Simulation summary

hexagonal TiMoS₂Te₂ (P6̄m2) by SCAN -> theoretical band gap 0.0 eV
cubic LiLuPtSn (F4̄3m) by MACE-MPA-0 (machine-learned potential) -> longitudinal speed of sound in a polycrystal 4.063 km/s, transverse speed of sound in a polycrystal 2.157 km/s, elastic Debye temperature 272.7 K
trigonal Mg₂HgZn₃Se₆ (P3m1) by HSEsol -> electron effective mass 0.13 electron masses
rhombohedral La₂AsTe (R3̄m) by GGA-PBEsol -> resistivity times mean free path, ρλ (mean over directions) 22.07 10⁻¹⁶ Ω m², resistivity times mean free path, ρλ (in the basal plane) 20.02 10⁻¹⁶ Ω m², resistivity times mean free path, ρλ (along c) 27.75 10⁻¹⁶ Ω m², Poisson's ratio (Hill average) 0.272, longitudinal speed of sound in a polycrystal 4.170 km/s, transverse speed of sound in a polycrystal 2.333 km/s
Zr3TiO8 (P-43m) by DD-r2SCANH -> theoretical band gap 5.7 eV
corundum-type gallium oxide by r²SCAN -> static dielectric constant 14; vs experiment: Ga2O3 (alpha, corundum, R-3c): static permittivity = 18.01 (film, along c, 300 K, infrared ellipsometry with LST relation)
monoclinic Sr₄GeTeI₂ (P2/m), under uniaxial strain of +1.5% in the [100] direction by r²SCAN (remark: without LO-TO splitting) -> highest zone-center phonon 164 cm⁻¹
hexagonal La2O3 (P-3m1), +1.5% uniaxial strain along [1-100] by GGA-PBEsol (remark: without LO-TO splitting) -> highest zone-center phonon 438 cm⁻¹; vs experiment: unstrained La2O3 (P-3m1): highest zone-centre phonon = 408 cm⁻¹ (single crystal, Raman spectroscopy)
monoclinic indium tantalate by HSE06+BSE -> binding energy of the lowest direct exciton 0.541 eV, energy of the lowest bright exciton 5.055 eV, refractive index at 589 nm with excitons 2.229
orthorhombic TaNb₂N₃ (Amm2) by GGA-PBEsol -> density of states within about 0.2 eV of the Fermi level 0.099 states/eV per atom
tetragonal BaSnN₂ (I4̄2d) by PBEsol+D3(BJ)-ATM -> bulk modulus 93 GPa
orthorhombic Zn₂HgSnS₄ (Pmm2) by r²SCAN -> formation energy -0.4 eV per atom